Computed values

- NiRhAl₂ (space group P4/mmm, No. 123): DFT-PBE B0 175 GPa
- B2 RuSi: DFT-PBEsol B0 279 GPa
- Ru₂PtNi (space group P-6m2, No. 187): PET-OMAD-S (machine-learned potential) B0 285 GPa
- rock-salt NaBr (space group Fm-3m): DFT-PBE B0 20 GPa [experiment: bulk modulus = 19.9 GPa (NaCl structure, 298 K, adiabatic)]
- Na₃LiTe₂ (space group Pn-3m, No. 224): PET-OMAD-S (machine-learned potential) B0 21 GPa
- Ta3VC2 (space group P3m1): PET-MAD-S 1.6 (machine-learned potential) B0 231 GPa
- TaTiMo₂ (space group Cmm2, No. 35): DFT-PBEsol B0 208 GPa
- Hf₂ZrTiN₄ (space group I-4m2, No. 119): DFT (r2SCAN) B0 274 GPa
- NbSiC₂ (space group P-4m2, No. 115): PET-OMAD-S (machine-learned potential) B0 200 GPa
- TiSiO₄ (space group Cmmm, No. 65): DFT-PBEsol B0 258 GPa
- hcp Lu: DFT-PBEsol B0 51 GPa [experiment: bulk modulus = 47.6 GPa (hcp, 300 K)]
- face-centered cubic Ba: DFT-PBE B0 8 GPa [experiment: Ba (bcc, Im-3m): bulk modulus = 9.6 GPa]
- zinc blende BeS (space group F-43m, No. 216), [110] axis strained uniaxially by +1%: DFT-PBEsol B0 96 GPa [experiment: unstrained BeS (F-43m): bulk modulus = 105 GPa]
- In₃P₂As (space group I-4m2, No. 119): DFT-PBEsol B0 63 GPa
- orthorhombic CaCl₂ (space group Pnnm, No. 58): DFT-PBEsol B0 20 GPa
- AlB2-type NbB₂, at 6 GPa: DFT-PBEsol B0 327 GPa